Crystal, Space group, System, Theory, Remark, Result, experimental value
rock-salt TaC, -, -, PBE, -, "density of states within about 0.2 eV of the Fermi level 0.321 states/eV per atom; mean Fermi velocity 9.487 10⁵ m/s; Drude plasma energy (mean over directions) 8.186 eV; resistivity times mean free path, ρλ (mean over directions) 7.049 10⁻¹⁶ Ω m²", plasma energy = 7.9 eV (fit to optical phase data)
Cd4HfSnO8, P2/m, -, r2SCAN, -, electron effective mass 0.22 electron masses, -
Ga2NAs, "Pmn21, #31", -, r2SCAN, -, formation energy -0.33 eV per atom, -
TaZrTi2O8, "Cmm2, #35", -, WC, -, largest spin moment on one atom 0.322 μB, -
SnSb2Se2Te2, -, sheet, r2SCAN, doubtful, electron affinity 4.29 eV, -
ordered In0.4Al0.6P0.4As0.6, "R3m, #160", -, GFN1-xTB (tight binding), -, lowest optical phonon at the zone centre (negative if imaginary) 11.03 cm⁻¹, -
CdGeCl6, -, 2D sheet, LDA, -, ionization energy 7.92 eV, -
HfTaNbZrO8, Cmm2, +2% uniaxial strain along [100], revPBE, doubtful, density of states within about 0.4 eV of the Fermi level 0.493 states/eV per atom, -
PbVCSn, P3m1, -, PET-OMat-S (machine-learned potential), without LO-TO splitting, highest zone-center phonon 532 cm⁻¹, -
YScAlInN4, Cm, -, GLLB-SC, -, electron effective mass 0.27 electron masses, -
In3GaS6, R3, +3% biaxial strain in the (0001) plane, HSEsol, -, calculated smallest direct gap 1.143 eV, -
KCuH3, I4/mcm, +3% biaxial strain in the (001) plane, r2SCAN, -, volume 12.2 Å³ per atom, -